Simulation summary

When the (110) surface of HfSiO4 (I41/amd) is calculated with r2SCAN+rVV10, the surface energy per unit area is 1.74 J m⁻².
When SrGa2S4 (Cccm) (bands: hse06, direction: fastest, kelvin: 300, field: 100, length: 50, height: 0.02) is calculated with ensemble Monte Carlo (on r2SCAN's valleys corrected by HSE06, with an input set by hand) (remark: with an input chosen by hand), the peak electron drift velocity is 0.837 10⁷ cm/s, the field required for 90% of maximum electron velocity is 270 kV/cm, the percentage fall in electron velocity from its maximum on doubling the field is 12 %, the electron v_d (100 kV/cm) is 0.44 10⁷ cm/s, the average carrier energy for electrons under a 100 kV/cm applied field is 0.063 eV and the average electron velocity over the first 50 nm at 100 kV/cm is 0.43 10⁷ cm/s.
We ran DFT (r2SCAN) on CuGdSi2 (Cmcm) and found that its E(lowest non-FM order) − E(FM) is -14 meV per magnetic atom.
We ran r2SCAN+rVV10 on the (311) facet of In3Ca4Ge4 (C2/m) and found that its WF is 3.78 eV.
We ran r2SCAN's bands fitted to HSE06's (with spin-orbit coupling) on PbBrCl (Pnma) and found that its band gap used in the calculation (HSE06 with spin-orbit coupling) is 3.69 eV.
We ran r2SCAN+rVV10 on the (211) facet of LaTeCl (P4/nmm) and found that its surface energy per unit area is 0.59 J m⁻².
We ran DFT (r2SCAN) on GaHo3S6 (Cmc21) and found that its shear modulus is 34 GPa and its E-modulus is 89 GPa.
When tin disulfide (SnS2) (R-3m) is calculated with AMSET (on r2SCAN's bands), the μ_e in the photodiode is 54.5 cm² V⁻¹ s⁻¹ and the hole mobility in the photodiode is 9.3 cm² V⁻¹ s⁻¹.
We ran DFT (r2SCAN) on Y2Ti2O5S2 (I4/mmm) and found that its cell volume per atom is 14.8 Å³/atom.
We ran DFT (r2SCAN) on FeZrSbO6 (P21/c) and found that its magnetic moment per atom is 0.00 μ_B/atom.
When MgCoSiO4 (Pnma) is calculated with r2SCAN+U (remark: without scattering by spins), the lattice thermal conductivity along the a axis at 300 K from the Boltzmann transport equation with r2SCAN+U is 4.58 W/mK, the lattice thermal conductivity along the b axis at 300 K (BTE, r2SCAN+U) is 7.84 W/mK, the lattice thermal conductivity along the c axis at 300 K (BTE, r2SCAN+U) is 8.22 W/mK, the lattice thermal conductivity along the most conductive direction at 300 K (BTE, r2SCAN+U) is 8.22 W/mK and the average κ_L at 300 K without isotope scattering (r2SCAN+U, phonon BTE) is 6.96 W/mK.
When Mg4HgS5 (R3m) is calculated with DD-r2SCANH with spin-orbit coupling, the theoretical VBM–CBM gap is 2.99 eV.
When the (112) facet of SnGa2Fe8 (C2/m) is calculated with DFT (r2SCAN), the surface energy per unit area is 1.69 J m⁻².
We ran DFT (r2SCAN) on Ga6Y (P4/nbm) and found that its formation energy per atom is -0.35 eV per atom.
When sodium orthoantimonate (Na3SbO4) (P2/c) is calculated with strained cells' levels (r2SCAN, without spin-orbit coupling), the electron deformation potential is 3.1 eV.
We ran hybrid DFT (HSE06) on ordoñezite (zinc antimonate) and found that its high-frequency relative permittivity is 3.93, its lowest optical phonon frequency at Γ is 108 1/cm and its ω_max(Γ) with LO–TO splitting is 815 1/cm.
We ran r2SCAN+U on MnMgBi2O6 (P21/c) and found that its crystal density is 8.35 g/cm³ and its signed distance to the hull of all other phases (positive above) is 14 meV atom⁻¹.
When Sn3Zn2O8 (C2/m) is calculated with AMSET (on r2SCAN's bands), the μ_e in the photodiode is 199.6 cm² V⁻¹ s⁻¹ and the hole mobility in the photodiode is 4.9 cm² V⁻¹ s⁻¹.
When CuRhNd (Pnma) (spin-orbit: if heavy) is calculated with isotropic Eliashberg theory in r2SCAN, the superconducting critical temperature T_c from the isotropic Eliashberg equations is 0.0 K.
When YPtSn (Pnma) is calculated with DFT (r2SCAN), the crystal density is 10.21 g/cm³, the signed distance to the hull of all other phases (positive above) is 12 meV atom⁻¹, the cohesive energy is 5.52 eV per atom and the density of states at the Fermi level is 0.42 per eV per atom.
In experiments on ZnSe (F-43m), the band gap is 2.82 eV. We ran HISS on zincblende zinc selenide and found that its theoretical HISS band gap is 2.92 eV and its theoretical excess of the smallest direct bandgap over the fundamental bandgap at the HISS level is 0.00 eV.
We ran Boltzmann equation in PET-MAD, on a structure that the potential relaxed and DFT didn't on Ti2CSe (P63/mmc) (temperature: 300) (remark: without scattering by electrons; metallic, and in good metals electrons carry most of the heat; the lattice part leaves out scattering by electrons, so may be too high) and found that its average lattice thermal conductivity at 300 K from the Boltzmann transport equation with a machine-learned potential is 24.20 W/mK, its lattice thermal conductivity along the most conductive direction at 300 K from the Boltzmann transport equation with a machine-learned potential is 25.99 W/mK, its phonon thermal conductivity κ_ph in the direction where it is lowest, from the Boltzmann equation with an ML potential at 300 K is 20.62 W/mK, its ratio of κ_L along the most conductive direction to that along the least conductive at 300 K (Boltzmann transport, ML interatomic potential) is 1.26, its mean lattice contribution to the thermal conductivity at 300 K with all elements monoisotopic (Boltzmann equation, machine-learnt potential) is 30.46 W/mK and its 300 K lattice thermal conductivity (LTC) along a from the Peierls–Boltzmann equation using a machine-learned potential is 25.99 W/mK.
We ran hybrid DFT (HSE06) on NaLaC2O6 (Pmc21) and found that its formation energy per atom is -2.24 eV per atom.
When CuGe2As3 (Cc) (compare: mixture) is calculated with DFT (LDA), the volume V calculated within the local density approximation (LDA) is 21.22 Å³/atom and the LDA formation energy is -0.014 eV per atom.
When Zn4B6O13 (I-43m) is calculated with hybrid DFT (HSE06), the four-phonon scattering rate normalized to the total rate for heat-carrying phonons at 300 K (BTE at the HSE06 level) is 3.3 %.
When AlOs5Ti4 (P4/mmm) is calculated with DFT (r2SCAN), the current spin polarisation (positive for majority spin) is 0.00 %, the smallest principal plasma frequency is 3.04 eV, the maximum directional plasma frequency ω_p,max is 4.85 eV, the electron mean free path–resistivity product λρ_0 is 19.2 10⁻¹⁶ Ω m², the resistivity–mean free path product along the most favorable axis is 15.9 10⁻¹⁶ Ω m² and the resistivity times electron mean free path along the axis where the product is largest is 32.1 10⁻¹⁶ Ω m².
We ran DFT (r2SCAN) on Zr2AlSi (Amm2) and found that its shear modulus is 80 GPa and its E-modulus is 199 GPa.
When BeHg3Se4 (P-43m) is calculated with r2SCAN+rVV10, the cell volume per atom is 25.5 Å³/atom.
When Rh4Ni2Hf2B (I4/mmm) is calculated with DFT (r2SCAN), the theoretical VBM–CBM gap is 0.00 eV.
When BeCu2SiS4 (I-42m) is calculated with DD-r2SCANH with spin-orbit coupling, the E_g^dir − E_g (DD-r2SCANH) is 0.16 eV.
When Ta2Ca4O9 (P-3c1) is calculated with r2SCAN+rVV10, the largest principal value of the r2SCAN BTE lattice thermal conductivity tensor at 300 K is 5.60 W/mK.
When MgCu2SiTe4 (I-42m) is calculated with r2SCAN+rVV10, the cell volume per atom is 27.4 Å³/atom.